Calculated properties

Calculations on Ca3Si4 (Imma) with DFT (r2SCAN) yield a magnetization M of 0.00 Bohr magnetons per atom. Calculations on GaAs incorporating 10% GaP and 10^19.3 beryllium atoms per cm³, grown at 1000 °C with anion share 0.5 under a hydrogen pressure of 10^−1 bar and subsequently heat-treated at 475 °C with r2SCAN yield a solute supersaturation Δμ of -0.827 eV. With r2SCAN+rVV10, we obtain for BaHgO2 (R-3m) a volume of 23.4 Å3/atom. As measured, BaHgO2 (P6322) has a volume of 20.59 Å³/atom (diffraction). With r2SCAN+rVV10, we obtain for Y2HgS4 (Fd-3m) a theoretical bandgap energy of 0.69 eV.